First-principles data

Compound & Space group & Case & Theory & Remark & Result & measured \\
\hline
monoclinic CuHg$_{2}$AlSe$_{4}$ & Cm & +1% uniaxial strain parallel to [001] & SG4 & - & elastic strain energy 0.321 meV per atom; stress along the uniaxial loading direction (positive for tension) 0.447 GPa & - \\
pyrite-type PbO2 & Pa-3 & +1.5% uniaxial strain along [001] & r2SCAN meta-GGA & - & V/N 13.0 Å³ per atom & unstrained PbO2 (P42/mnm): volume 13.88 Å³/atom (diffraction) \\
cubic NiAlSn & F-43m & in the NiAlGe lattice & DFT-LDA & - & DOS near E$_{F}$ (about ±0.2 eV) 0.286 states/eV per atom; mean carrier speed at the Fermi energy 10.48 10⁵ m/s; largest local magnetic moment (spin contribution) 0.000 Bohr magnetons & - \\
Ag4In3SbO4S4 & I4mm & - & SevenNet-0 (machine-learned potential) & - & frequency of the lowest Γ-point optical mode (negative values denote imaginary frequencies) -64.13 cm-1 & - \\
orthorhombic CO$_{2}$ (carbon dioxide) & Pbcn & - & HSE06+D3 & doubtful: two programs disagree under rVV10 & a 4.875 Å; b lattice parameter 6.435 Å & - \\
hexagonal InSeBr (indium selenobromide) & P6$_{3}$mc & - & rev-vdW-DF2 & doubtful: the cell is unstable against strain in DFT & B$_{0}$ 24 GPa & - \\
cubic CS$_{2}$ (carbon disulphide) & Pa-3 & -1.6% (001) biaxial strain & r2SCAN+D3(BJ) & - & elastic strain energy 0.534 meV per atom; average of the two in-plane principal stresses (tension taken as positive) -0.158 GPa & - \\
monoclinic Sn$_{2}$MnSe$_{3}$S$_{3}$ & Cm & +0.5% (001) biaxial strain & PBEsol+DMFT & - & maximum PM-phase persistent d-shell moment 3.422 Bohr magnetons; instantaneous d-shell moment (maximum over sites) 3.628 Bohr magnetons & - \\